Within HSE06, on the structure from r2SCAN, of the electrons alone, at long wavelengths, K2PaF7 [C2/c, #15] is found to have a Δn (HSE06) of 0.021 and a n_HSE06 of 1.506.
In the lab, Ba2ZrO4 (I4/mmm) shows a volume of 17.16 Å³/atom (diffraction). Within HSE06 hybrid DFT, Ruddlesden-Popper Ba2ZrO4 is found to have a volume of 16.8 Å^3/atom.
Within the bands' velocities (r2SCAN, with PBEsol's spin-orbit correction), Hf3Si2 [P4/mbm, #127] is found to have a plasma frequency (r2SCAN, with any SOC correction) of 3.44 eV.
AgCuAl2S4(110) surface [I-4, #82] was studied in r2SCAN meta-GGA, where its surface energy γ equals 0.79 J m⁻².
Ti4Co7Ge6 [Im-3m, #229] was studied in r2SCAN meta-GGA, where its bulk modulus K equals 174 GPa.
Sr2CaSn2N2(20-1) surface [P21/m, #11] was studied in r2SCAN meta-GGA, where its E_vac − E_F equals 2.94 eV.
Cu2SnSe2S [Cc, #9] was studied in r2SCAN meta-GGA, where its mass per unit volume equals 5.45 g/cc, its E_compound − E_competing phases equals 20 meV/atom and its cohesive energy of the solid equals 3.54 eV/atom.
Tb5Tl3 [I4/mcm, #140] was studied in r2SCAN meta-GGA (remark: 4f levels left out), where its theoretical energy band gap equals 0.00 eV.
Pb7TiO16 [Immm, #71] was studied in HSE06 hybrid DFT, where its net magnetization equals 0.00 Bohr magnetons per atom.
Within r2SCAN meta-GGA, alpha-Zr [P63/mmc] is found to have a formation energy of 0.01 eV/atom.
fergusonite LuNbO4 was studied in r2SCAN meta-GGA, where its largest principal value of the r2SCAN BTE lattice thermal conductivity tensor at 300 K equals 5.50 W/(m·K).
Experimentally, ZnGeP2 (I-42d) has a density of 4.17 g/cm³ (chalcopyrite). Within r2SCAN meta-GGA, chalcopyrite ZnGeP2 [I-42d] is found to have a mass per unit volume of 4.17 g/cc, an E_compound − E_competing phases of -42 meV/atom and a cohesive energy of the solid of 3.32 eV/atom.
Within Boltzmann equation in r2SCAN, Mg2TeSe [R3m, #160] is found to have a Wigner coherence term as a fraction of the total lattice thermal conductivity at 300 K (r2SCAN, Boltzmann transport) of 0.46 %, a ratio of largest to smallest principal lattice thermal conductivity at 300 K from the phonon Boltzmann equation at the r²SCAN level of 1.25, a smallest principal value of the lattice thermal conductivity tensor at 300 K from the Boltzmann transport equation with r²SCAN of 11.33 W/(m·K), an average frequency-normalised phonon linewidth at 300 K (Boltzmann transport, r2SCAN) of 0.82 % and a Tr(κ_L)/3 (r2SCAN, T = 300 K) of 13.2 W/(m·K).
Within r2SCAN+U, Sr6YMn(BO3)6 [P-1, #2] is found to have a shear modulus of 46 GPa and a Young's modulus (Y) of 118 GPa.
Si2(CN2)N2 [Aea2, #41] was studied in r2SCAN+rVV10, where its net magnetization equals 0.00 Bohr magnetons per atom.
Within r2SCAN, from the optical spectrum, TaWSi4 [P4/mmm, #123] is found to have a plasma frequency ω_p of the free electrons of 3.98 eV.
Within HSE06 with independent particles, stannite-type Cu2ZnSiTe4 is found to have an electronic dielectric constant ε_∞ (HSE06, IPA) of 8.78 and an α at 248 nm based on the HSE06 electronic structure of 106.28 per μm.
Within r2SCAN+rVV10, Ti5Mo3 [Pmm2] is found to have a mass per unit volume of 6.75 g/cc, an E_compound − E_competing phases of 59 meV/atom, a cohesive energy of the solid of 5.36 eV/atom and a DOS at the Fermi level of 1.41 per eV per atom.
La2Zn2O5 [Pnma] was studied in HSE06 hybrid DFT, where its ε_∞ equals 4.09, its frequency of the softest optical mode at the Brillouin-zone center equals 45 cm^-1 and its maximum zone-center phonon frequency with LO-TO splitting equals 601 cm^-1.
Within time-dependent r2SCAN, CaBe2Ge2-type PrNi2As2 is found to have a main peak position of the TDDFT energy-loss function of 18.0 eV.
Within r2SCAN meta-GGA, K2Mg5Sn3 [I4/mmm, #139] is found to have a volume of 28.8 Å^3/atom.
Ta4GaSi(112) surface [P4/mcc, #124] was studied in r2SCAN meta-GGA, where its E_vac − E_F equals 4.10 eV.
Within HSE06 hybrid DFT, GeO [P212121, #19] is found to have a static relative permittivity of 12.7.
Ho3ScO6 [R-3] was studied in r2SCAN meta-GGA, where its largest principal value of the r2SCAN BTE lattice thermal conductivity tensor at 300 K equals 12.95 W/(m·K).
Within r2SCAN meta-GGA, Al2(CN2)3(01-12) surface [R-3c, #167] is found to have a VBM depth below vacuum of 6.83 eV.
Sr7Bi3O2 [I4/mmm, #139] was studied in phonons alone in r2SCAN, at 300 K, where its electron λ_mfp (300 K, r2SCAN) equals 7.6 nm.
Within Boltzmann equation in r2SCAN, with Bi's mass set to 88.9, BiScO3 [C2/c, #15] (temperature: 300, mass of: Bi, mass: 88.9) is found to have an orientation-averaged phonon thermal conductivity at 300 K from the Boltzmann transport equation using r²SCAN and a modified mass for one element of 3.01 W/(m·K), a phonon thermal conductivity κ_ph in the highest-κ direction at 300 K, from the Boltzmann equation with r2SCAN and a modified mass for one element of 3.44 W/(m·K), a κ_lat along the lowest-conductivity axis (T = 300 K, BTE, r²SCAN, mass of one atomic species changed) of 2.78 W/(m·K), a r2SCAN-BTE phonon thermal conductivity anisotropy factor (highest/lowest direction) at 300 K after changing the atomic mass of one element of 1.24, an orientationally averaged lattice thermal conductivity κ_l at 300 K with monoisotopic elements and mass substitution on one species (Peierls–Boltzmann equation, r2SCAN) of 3.01 W/(m·K) and a mean relative phonon linewidth at 300 K (BTE, r2SCAN, one element's mass changed) of 2.96 %.
Experimentally, BaH2 (Pnma) has a density of 4.21 g/cm³ (C29). BaH2 [Pnma] was studied in optB86b-vdW, where its mass per unit volume equals 4.28 g/cc and its E_compound − E_competing phases equals -233 meV/atom.
Within r2SCAN+rVV10, for the best-conducting or the mean polarisation, Nb6Co7 mu phase (remark: above a zero of ε1 at 10.23 eV that is too damped to count) is found to have a first plasmon energy E_p (best-conducting or mean polarisation) of 20.10 eV.
Within a photodiode's simulation (drift-diffusion, with HSE06's gap and carriers and r2SCAN+rVV10's spectrum), Ag2HgSiTe3Se [Cm, #8] is found to have a photodiode 3 dB bandwidth of 33.92 GHz, a bandwidth × quantum efficiency of 30.59 GHz, a photocurrent density at saturation of 11950.9 A/cm² and a quantum efficiency at a wavelength of 940 nm of 90 %.
Within r2SCAN meta-GGA, Ti4NbC4 [I4/m, #87] is found to have a net magnetization of 0.00 Bohr magnetons per atom.
Th2Tl [I4/mcm, #140] was studied in the bands' velocities (r2SCAN, with PBEsol's spin-orbit correction), where its plasma frequency (r2SCAN, with any SOC correction) equals 2.76 eV.